Simulation summary

USbTe [P4/nmm] by r2SCAN -> electronic density of states near the Fermi level (within about 0.4 eV) 0.891 states/eV per atom, spin polarization near the Fermi level 76.60 %, largest local magnetic moment (spin contribution) 2.569 Bohr magnetons; vs experiment: ordered moment 1.93 μB (tetragonal P4/nmm, single crystal, for U, magnetization)
TaRhCoZn [F-43m], neutral Ta_Co, supercell of 32 atoms by r2SCAN+rVV10 (remark: doubtful) -> electronic density of states near the Fermi level (within about 0.4 eV) 0.405 states/eV per atom, spin polarization near the Fermi level 16.98 %, total spin magnetic moment of the cell 9.415 Bohr magnetons, largest local magnetic moment (spin contribution) 1.439 Bohr magnetons